Simulation summary

Crystal	Symmetry	Functional	Result	measured
lawrencite (FeCl$_2$)	-	r2SCAN	volume 22.4 Å³/atom	volume = 21.91 Å³/atom (diffraction)
monoclinic Tl$_2$SnS$_3$	#12	optB86b-vdW	computed least direct gap 0.75 eV	band gap = 1.44 eV (monoclinic)
magnesite (MgCO$_3$)	#167	revPBE	volume 10.0 Å³/atom	volume = 9.31 Å³/atom (diffraction)
bismuthinite (Bi$_2$S$_3$)	-	r2SCAN	static dielectric constant 63.7	static permittivity = 100 (single crystal)